Simulation summary

At the r2SCAN0 level, rock-salt rubidium chloride shows an atomic volume of 36 Å^3/atom. When RbCl (Fm-3m) is measured, the volume is 35.60 Å³/atom (diffraction). At the optB86b-vdW level, alpha-aluminium oxide (space group R-3c) shows an atomic volume of 9 Å^3/atom. In the lab, it shows a volume of 8.50 Å³/atom (diffraction). At the BEEF-vdW level, CsSCN (cesium thiocyanate) (space group Pnma) shows an atomic volume of 29 Å^3/atom. When it is measured, the volume is 26.31 Å³/atom (diffraction). According to vdW-DF-cx, hcp terbium metal has an atomic volume of 30 Å^3/atom. As measured, it has a volume of 31.97 Å³/atom (diffraction). According to LAK, K4Nb6O17 (tetrapotassium hexaniobate) (space group Pna2_1) has an atomic volume of 16 Å^3/atom. As measured, K4Nb6O17 (Pna21) has a volume of 15.55 Å³/atom (diffraction). At the r2SCAN0 level, hematite (iron sesquioxide) shows an atomic volume of 10 Å^3/atom. When it is measured, the volume is 10.06 Å³/atom (diffraction). At the revPBE level, Y3Sc2Al3O12 (yttrium scandium aluminum garnet) (space group Ia-3d) shows an atomic volume of 12 Å^3/atom. Experiment gives it a volume of 11.55 Å³/atom (diffraction). At the HSEsol level, Cs3Nb2AsSe11 (space group Cc) shows an atomic volume of 31 Å^3/atom. When Cs3Nb2AsSe11 (Cc) is measured, the volume is 31.08 Å³/atom (diffraction). According to PBE, Ruddlesden-Popper strontium orthotitanate (space group I4/mmm) has an atomic volume of 14 Å^3/atom. As measured, it has a volume of 13.58 Å³/atom (diffraction). According to AM05, hexagonal Sc3In (space group P6_3/mmc) has an atomic volume of 22 Å^3/atom. When Sc3In (P63/mmc) is measured, the volume is 23.13 Å³/atom (diffraction). At the vdW-DF3-opt2 level, calcite-type ferric borate shows an atomic volume of 9 Å^3/atom. In experiments on it, the volume is 8.95 Å³/atom (diffraction). At the r2SCAN0 level, pyrite-type osmium diselenide shows an atomic volume of 17 Å^3/atom. In the lab, OsSe2 (Pa-3) shows a volume of 17.52 Å³/atom (diffraction). According to OFR2, W (space group Im-3m) has an atomic volume of 16 Å^3/atom. Experiment gives it a volume of 15.85 Å³/atom (298 K, diffraction). At the B3LYP level, BaGa2Si2O8 (space group C2/c) shows an atomic volume of 15 Å^3/atom. In the lab, it shows a volume of 14.71 Å³/atom (diffraction). According to PBE, YbP (ytterbium monophosphide) (space group Fm-3m) has an atomic volume of 22 Å^3/atom. Experiment gives it a volume of 21.39 Å³/atom (diffraction). According to revPBE+D3, dhcp lanthanum (space group P6_3/mmc) has an atomic volume of 34 Å^3/atom. Experiment gives it a volume of 37.42 Å³/atom (diffraction).